compound & symmetry & case & experimental value & theory & WF [eV] \\
\hline
B20 cobalt monosilicide & P2$_{1}$3 & (001) facet, 8.9 Å thick film & CoSi (P213): work function 4.87 eV (polycrystal) & SCAN & 4.56 \\
B1 titanium monocarbide & - & (001) facet, 8.6 Å thick film & work function 3.8 eV ((001) face, experiment quoted from Oshima et al.) & r2SCAN+rVV10 & 4.53 \\
CaZn2Ge2 & P4/nmm & (100) surface, 8.5 Å film & - & LDA & 4.15 \\
NbNiAl$_{2}$ & I$\bar{4}$m2 & (100) facet, 5.7 Å thick film & - & r2SCAN & 4.27 \\
LaB$_{5}$P & P4mm & (110) facet, 8.9 Å thick film & - & revPBE & 3.69 \\
Mg$_{3}$Au & P6$_{3}$/mmc & (0001) facet, 4.3 Å thick film & - & PBE & 2.96 \\
Ru$_{2}$Rh & Cmcm & (001) facet, 4.3 Å thick film & - & optB88-vdW & 5.30 \\
CuAl$_{3}$ & C2/m & (010) facet, 8.4 Å thick film & - & PBEsol & 4.12 \\
SnCu & - & (10$\bar{1}$0)-oriented film, approximately 7 Å thick, with Al on the outermost Sn sites & - & PBE & 4.24 \\
Nb2CoCuSn2 & P3m1 & (11-20) surface, 8.7 Å film & - & PBE & 4.49 \\
NiAl$_{3}$ (nickel trialuminide) & P2$_{1}$/m & (010) facet, 7.2 Å thick film & - & r2SCAN & 4.32 \\
C49 titanium disilicide & Cmcm & (001) facet, 5.3 Å thick film & TiSi2 (Fddd): work function 4 eV (approximate mid-value of reported values) & r2SCAN & 4.52 \\
MnCo$_{3}$ & Pmmm & (110) facet, 8.1 Å thick film & - & r2SCAN & 4.63 \\
NbAs (niobium arsenide) & I4$_{1}$md & (100) facet, 8.6 Å thick film & - & SCAN & 4.69 \\
hcp rhenium & - & (11$\bar{2}$0) facet, 9.7 Å thick film & work function 5.08 eV (single crystal, (11-20) face, clean surface, field emission) & PBEsol & 3.99 \\
Si$_{2}$CGe & P3m1 & (11$\bar{2}$0) facet, 8.6 Å thick film & - & PBE & 4.24 \\
Ta$_{2}$NbWMo$_{2}$ & Cmm2 & (010) facet, 4.6 Å thick film & - & PBEsol & 4.67 \\
BaCu$_{2}$As$_{2}$ & - & (101)-oriented film, roughly 8 angstroms thick, using the ordered phase's crystallographic axes, outermost arsenic atoms replaced by phosphorus & - & LDA & 4.54 \\
Si$_{3}$CGe$_{2}$ & I$\bar{4}$m2 & (100) facet, 9.1 Å thick film & - & PBEsol & 4.75 \\
beta-MoNi$_{4}$ & - & (001) facet, 3.5 Å thick film & - & PBEsol & 4.99 \\
YMnSi & P4/nmm & (100) facet, 7.7 Å thick film & - & PBEsol & 3.47 \\
NaCd & Pmmn & (010) facet, 7.8 Å thick film & - & PBEsol & 2.97 \\
Ti$_{2}$NO & R$\bar{3}$m & (11$\bar{2}$0) facet, 4.5 Å thick film & - & PBEsol & 3.36 \\
c-boron arsenide & - & (110) facet, 5.1 Å thick film & - & PBE+D3(BJ) & 5.34 \\
epsilon-Ag$_{3}$Sn & Pmmn & (100) facet, 4.9 Å thick film & - & PBE & 4.39 \\
L12 La$_{3}$In & - & (111) facet, 8.8 Å thick film & - & PBE & 3.06 \\
Hf2ZrC3 & P-3m1 & (10-10) surface, 8.5 Å film & - & PBEsol & 3.91 \\
Sr$_{2}$CuO$_{4}$ & I4/mmm & (001) facet, 12.4 Å thick film & - & PBE & 3.82 \\
δ-tungsten mononitride & - & (11$\bar{2}$0) facet, 10.0 Å thick film & WN (phase not stated): work function 5 eV (capacitor top electrode material) & r2SCAN & 4.49 \\
WMo$_{2}$ & - & (001)-oriented film, approx. thickness: 13 Å, orientation: {110} (parent cubic basis), substitution: Ru for outermost Mo & - & PBE & 4.59 \\
3R-niobium disulphide & - & freestanding sheet, 1L & - & LDA & 6.33 \\
WGeSi & I4mm & (110) facet, 11.5 Å thick film & - & PBE & 4.31 \\